First-principles data

Crystal; Space group; Case; measured; Method; Mean atomic volume [Å^3/atom]
rock-salt LaP; Fm-3m; at 2 GPa; LaP (Fm-3m) at ambient pressure: volume = 27.34 Å³/atom (diffraction); r2SCAN; 27.3
Ga8CaSr; No. 65; -; -; PET-OMAD-S (machine-learned potential); 20.1
zinc-blende ZnO; -; (001) biaxial strain, ε = +0.75%; unstrained ZnO (P63mc): volume = 11.90 Å³/atom (293 K, diffraction); SCAN; 11.9
palladium ditelluride (PdTe2); No. 164; under uniaxial strain of -1.5% in the [11-20] direction; unstrained PdTe2 (P-3m1): volume = 23.90 Å³/atom (113 K, diffraction); PET-MAD-S 1.6 (machine-learned potential); 25.2
LiKSe; No. 129; (110) biaxial strain, ε = +0.75%; unstrained LiKSe (P4/nmm): volume = 24.62 Å³/atom (diffraction); AM05; 24.7
hexagonal-diamond germanium; No. 194; external pressure of 6 GPa; Ge (Fd-3m) at ambient pressure: volume = 22.64 Å³/atom (298 K, diffraction); PBEsol; 21.1
2H-copper indium oxide; -; -; CuInO2 (R-3m): volume = 13.60 Å³/atom (diffraction); LDA; 13.1
lanthanum aluminum germanide (LaAlGe); No. 109; (001) biaxial strain, ε = +2.4%; unstrained LaAlGe (I41md): volume = 23.23 Å³/atom (diffraction); PET-OMAD-S (machine-learned potential); 23.6
L12 PdCu3; Pm-3m; -; volume = 12.56 Å³/atom (diffraction); EAM (force field); 12.7
B1 potassium iodide; -; -; volume = 44.09 Å³/atom (diffraction); PBEsol; 43.1
TaW; P4/nmm; 2 + 2 superlattice; -; EAM (force field); 16.8
zinc-blende GaAs; F-43m; at 6 GPa; GaAs (F-43m) at ambient pressure: volume = 22.59 Å³/atom (diffraction); PBE+D3; 21.6
rock-salt zirconium nitride; No. 225; external pressure of 2.5 GPa; ZrN (Fm-3m) at ambient pressure: volume = 11.99 Å³/atom (diffraction); r2SCAN; 11.9
NbHfC2; No. 123; -; -; PET-OMAD-S (machine-learned potential); 11.6
AlScN2; No. 115; -; -; r2SCAN; 12.4
Nb2Ti; No. 164; -; -; PBE; 17.9
B2 KCl; Pm-3m; -; KCl (Fm-3m): volume = 30.94 Å³/atom (diffraction); PBE; 28.1
3R-CaSi2; R-3m; -2.4% uniaxial strain along [11-20]; unstrained CaSi2 (P-3m1): volume = 22.25 Å³/atom (diffraction); r2SCAN; 22.1
zinc silicon nitride (ZnSiN2); No. 160; -; -; vdW-DF; 11.2
AlGa2P2As; No. 156; -; -; PBEsol; 21.0
GaIn2PSb2; No. 119; -; -; PET-OMAD-S (machine-learned potential); 29.3
niobium (Nb); No. 229; -; volume = 17.98 Å³/atom (diffraction); PBEsol; 17.5
B1 sodium iodide; -; -; volume = 33.90 Å³/atom (diffraction); PBEsol; 32.9
tungsten diboride (WB2); No. 166; -; WB2 (P6/mmm): volume = 8.03 Å³/atom (diffraction); r2SCAN; 9.1